DFT results

CaMgTe$_2$ (calcium magnesium telluride) in R-3m by r2SCAN => density 4.53 g/cm³, energy above competing phases 52 meV/atom, cohesive energy 3.52 eV/atom
γ-LiBO$_2$ by r2SCAN => shear modulus 120 GPa, Young's modulus 292 GPa
Y$_4$Hf$_5$N$_{10}$ (yttrium hafnium nitride) in P2/m by r2SCAN => volume 13.6 Å³ per atom
Sr$_3$LaAl$_8$Th$_4$O$_{24}$ in R32, (10-14)-oriented surface by r2SCAN+U => surface energy 1.33 J/m²
Ti4Hg2C3 in P-3m1 by r2SCAN => net moment 0.00 μB per atom
GeOsSe in P2$_1$/c by r2SCAN+rVV10 => volume 17.3 Å³ per atom
KTi3Mo10S26 in P63/m by r2SCAN => bulk modulus 25 GPa
Cs$_4$Ta$_2$S$_{11}$ (cesium tantalum sulfide) in Pca2$_1$ by r2SCAN+rVV10 => volume 29.7 Å³ per atom
orthorhombic perovskite SrRhO$_3$, (1 0 1)-oriented surface by r2SCAN => surface energy 1.25 J/m²
LiBaYTe$_3$ (lithium barium yttrium telluride) in Cmcm by r2SCAN => volume 32.7 Å³ per atom
ZnP2 in P41212 by HSE06 => theoretical least direct gap 2.25 eV [lab value: smallest direct gap = 2.46 eV (at an unstated temperature)]
W$_3$MoN$_6$ (tungsten molybdenum nitride) in P2$_1$ by r2SCAN => net moment 0.00 μB per atom
Sc7Pd40BeSn8 in I4/mmm by r2SCAN => theoretical band gap 0.00 eV
SnVO4 in Cmmm by HSE06 (remark: the magnetic order is undecided) => net moment 0.17 μB per atom
BaLa2ZnO5 in I4/mcm by HSE06 => theoretical band gap 4.67 eV [lab value: optical gap = 4.7 eV (roughly, from a Tauc plot for an indirect gap, at an unstated temperature, by diffuse reflectance, on a powder)]
SrNdGaO$_4$ (strontium neodymium gallium oxide) in P4/nmm by HSE06 (remark: 4f levels left out) => theoretical least direct gap 3.33 eV, theoretical band gap with spin-orbit coupling 3.12 eV